Simulation summary

Al3GaO6 in Cm, (010)-plane biaxial strain: -4.5%, cell clamped out of plane by PBEsol => theoretical E_gap 4.60 eV [lab value: Al3GaO6 (alloy, R-3c): band gap 7.88 eV (film, XPS energy-loss onset)]